Crystal, Space group, Case, lab value, Theory, Remark, Result
MnTaO4, #13, -, -, r2SCAN+U, -, density 7.60 g/cm³; energy above competing phases 5 meV/atom
Y3ZnN, Pnma, "neutral N vacancy, N-rich", -, r2SCAN, -, formation energy 4.5 eV
SrZn(CO3)2, #148, -, -, HSE06, -, computed least direct gap 6.81 eV; computed band gap with spin-orbit coupling 6.09 eV
BaNdCuTe3, #63, -, -, HSE06, 4f levels left out, computed least direct gap 1.44 eV; computed band gap with spin-orbit coupling 0.96 eV
AuSi, #63, -, -, r2SCAN+rVV10, -, volume 21 Å³ per atom
Y3Co4(001) surface, #71, -, -, r2SCAN, -, work function 3.0 eV
LuNi2Si3, I4/mmm, -, -, r2SCAN, -, bulk modulus 147 GPa
tin (Sn), #216, without spin polarization, "Sn (I41/amd): volume = 27.06 Å³/atom (298 K, diffraction)", r2SCAN+rVV10, -, volume 34 Å³ per atom
Ge3TeS2, C2/m, -, -, r2SCAN+rVV10, -, formation energy -0.2 eV per atom
Ba24Cr7TeO48, #8, -, -, r2SCAN, -, bulk modulus 37 GPa
RbDyHgTe3, Cmcm, -, -, r2SCAN, -, volume 36 Å³ per atom
Ag4HgGe2S7(11-1) surface, #9, -, -, r2SCAN, may be polar, surface energy 0.3 J/m²